{"compound": "BiAsTe3", "space_group": "P21/m", "method": "PET-OMAD-S (machine-learned potential)", "remark": "doubtful", "κl,avg (300 K) [W/(m·K)]": 0.789, "mean phonon thermal conductivity κph at room temperature, excluding phonon-isotope scattering [W/(m·K)]": 0.790}
{"compound": "ordered Mg0.75Zn0.25O", "space_group": "Pmm2", "method": "PET-OMat-S (machine-learned potential)", "κl,avg (300 K) [W/(m·K)]": 21.70, "mean phonon thermal conductivity κph at room temperature, excluding phonon-isotope scattering [W/(m·K)]": 22.35}
{"compound": "Mg2CaSb2", "space_group": "P-3m1", "method": "DFT-r2SCAN", "κl,avg (300 K) [W/(m·K)]": 5.490, "phonon thermal conductivity perpendicular to the c-axis at room temperature [W/(m·K)]": 5.739, "lattice thermal conductivity parallel to c (300 K) [W/(m·K)]": 4.992, "mean phonon thermal conductivity κph at room temperature, excluding phonon-isotope scattering [W/(m·K)]": 5.566, "observed": "thermal conductivity = 4.55 W/(m K) (polycrystal, 295 K, laser flash)"}
{"compound": "anatase HfO2", "space_group": "I41/amd", "system": "at 3 GPa", "method": "DFT-PBEsol", "remark": "doubtful: two programs disagree under PBEsol", "κl,avg (300 K) [W/(m·K)]": 14.70, "phonon thermal conductivity perpendicular to the c-axis at room temperature [W/(m·K)]": 18.75, "lattice thermal conductivity parallel to c (300 K) [W/(m·K)]": 6.584, "mean phonon thermal conductivity κph at room temperature, excluding phonon-isotope scattering [W/(m·K)]": 14.74, "observed": "HfO2 (monoclinic, P21/c) at ambient pressure: thermal conductivity = 1.14 W/(m K); HfO2 (phase not stated) at ambient pressure: thermal conductivity = 1.14 W/(m K) (298 to 698 K)"}
{"compound": "BAl2PAs2", "space_group": "I-4m2", "method": "PET-MAD-S 1.6 (machine-learned potential)", "remark": "doubtful", "κl,avg (300 K) [W/(m·K)]": 66.56, "phonon thermal conductivity perpendicular to the c-axis at room temperature [W/(m·K)]": 75.48, "mean phonon thermal conductivity κph at room temperature, excluding phonon-isotope scattering [W/(m·K)]": 67.49}
{"compound": "LuN", "space_group": "F-43m", "method": "PET-MAD-S 1.6 (machine-learned potential)", "κl,avg (300 K) [W/(m·K)]": 69.41, "mean phonon thermal conductivity κph at room temperature, excluding phonon-isotope scattering [W/(m·K)]": 69.46}
{"compound": "magnesium aluminate spinel", "space_group": "Fd-3m", "method": "PET-MAD-S 1.6 (machine-learned potential)", "κl,avg (300 K) [W/(m·K)]": 33.96, "mean phonon thermal conductivity κph at room temperature, excluding phonon-isotope scattering [W/(m·K)]": 34.45, "observed": "thermal conductivity = 0.15 W/(cm K), or 15 W/(m K) (spinel, single crystal, 298 K)"}
{"compound": "AlGaAsSb", "space_group": "Pmm2", "system": "biaxial ε∥ = -0.5%, (001) plane", "method": "PET-OMAD-S (machine-learned potential)", "κl,avg (300 K) [W/(m·K)]": 29.26, "mean phonon thermal conductivity κph at room temperature, excluding phonon-isotope scattering [W/(m·K)]": 29.69}
{"compound": "CuAu-ordered copper indium sulfide", "space_group": "P-4m2", "method": "DFT-r2SCAN", "κl,avg (300 K) [W/(m·K)]": 9.959, "phonon thermal conductivity perpendicular to the c-axis at room temperature [W/(m·K)]": 10.74, "lattice thermal conductivity parallel to c (300 K) [W/(m·K)]": 8.403, "mean phonon thermal conductivity κph at room temperature, excluding phonon-isotope scattering [W/(m·K)]": 10.02, "observed": "CuInS2 (chalcopyrite, I-42d): thermal conductivity = 0.037 W/(cm K)"}
{"compound": "alpha-lanthanum disulfide", "method": "PET-OMat-S (machine-learned potential)", "κl,avg (300 K) [W/(m·K)]": 2.538, "mean phonon thermal conductivity κph at room temperature, excluding phonon-isotope scattering [W/(m·K)]": 2.545}
{"compound": "potassium cuprate(III) (KCuO2)", "space_group": "Cmcm", "method": "PET-OMAD-S (machine-learned potential)", "κl,avg (300 K) [W/(m·K)]": 4.529, "mean phonon thermal conductivity κph at room temperature, excluding phonon-isotope scattering [W/(m·K)]": 4.561}
{"compound": "Al2GaP3", "space_group": "P3m1", "system": "under an applied pressure of 1.5 GPa", "method": "PET-MAD-S 1.6 (machine-learned potential)", "κl,avg (300 K) [W/(m·K)]": 54.11, "phonon thermal conductivity perpendicular to the c-axis at room temperature [W/(m·K)]": 61.23, "lattice thermal conductivity parallel to c (300 K) [W/(m·K)]": 39.88, "mean phonon thermal conductivity κph at room temperature, excluding phonon-isotope scattering [W/(m·K)]": 55.49}